zinc-blende cadmium selenide (F-43m), -1% biaxial strain in the (110) plane by bond-order (force field) => cell volume per atom 27 A^3/atom; vs measured: unstrained CdSe (P63mc): volume = 28.05 Å³/atom (diffraction)
KNa4CuO2Se (P4/mmm), +1.5% uniaxial strain along [001] by MACE-MPA-0+D3(BJ) (machine-learned potential) => cell volume per atom 21 A^3/atom
trigonal Be6S5O (P31m), -0.8% biaxial strain in the (0001) plane by PBEsol+D3(BJ) => cell volume per atom 12 A^3/atom
tetragonal ordered Ba1.5Ca0.5Mg (P4/mmm) by MACE-MPA-0 (machine-learned potential) => cell volume per atom 44 A^3/atom
monoclinic HgZn5S4Te2 (Cm) by DFT (r2SCAN) => cell volume per atom 23 A^3/atom
Lu2Si2O7 (C2/m) by SevenNet-l3i5 (machine-learned potential) => cell volume per atom 13 A^3/atom; vs measured: volume = 12.51 Å³/atom (293 K, diffraction)
monoclinic ordered GaP0.4As0.6 (Cm), at 6 GPa by GFN1-xTB (tight binding) => cell volume per atom 22 A^3/atom
Cu3AsS4 (I-42m) by DFT-PBEsol => cell volume per atom 18 A^3/atom; vs measured: Cu3AsS4 (Pmn21): volume = 18.27 Å³/atom (diffraction)
monoclinic ordered HfS1.5Se0.5 (Pm) by r2SCAN+rVV10 => cell volume per atom 23 A^3/atom
rhombohedral Cs2PbSeSO8 (R3m) by DFT-PBEsol => cell volume per atom 17 A^3/atom
orthorhombic ordered Ta0.5Nb0.5N (Pmm2) by r2SCAN+SOC => cell volume per atom 11 A^3/atom
HfZr3C2N2 (Pmmm) by r2SCAN+SOC => cell volume per atom 12 A^3/atom
cubic ordered Ge0.125Si0.875 (P-43m), -1.2% uniaxial strain along [111] by Tersoff (force field) => cell volume per atom 20 A^3/atom
cubic Nb3WO8 (Pm-3m) by r2SCAN-L => cell volume per atom 10 A^3/atom
tetragonal AlB3N4 (P-4m2), +2.4% biaxial strain in the (001) plane by DFT (LDA) => cell volume per atom 7 A^3/atom
Ti6PdPt (Pm-3) by DFT (LDA) => cell volume per atom 15 A^3/atom
orthorhombic Ti3Ge (Cmcm) by optB88-vdW => cell volume per atom 16 A^3/atom
orthorhombic Ge2SiN4 (Imma), -2.25% biaxial strain in the (001) plane by DFT (r2SCAN) => cell volume per atom 9 A^3/atom
rhombohedral In5N4 (R-3m) by r2SCAN+D3(BJ) => cell volume per atom 14 A^3/atom
laitakarite (Bi4Se2S), at 3 GPa by BEEF-vdW => cell volume per atom 29 A^3/atom
orthorhombic NbVCu8 (Cmmm) by PET-OMat-S (machine-learned potential) => cell volume per atom 13 A^3/atom
In2B4N3P3 (C222) by PET-OMAD-S (machine-learned potential) => cell volume per atom 12 A^3/atom
B4 magnesium selenide by PBEsol+D3(BJ) => cell volume per atom 25 A^3/atom
monoclinic AuAgSb4 (P2/m) by hybrid DFT (HSE06) => cell volume per atom 25 A^3/atom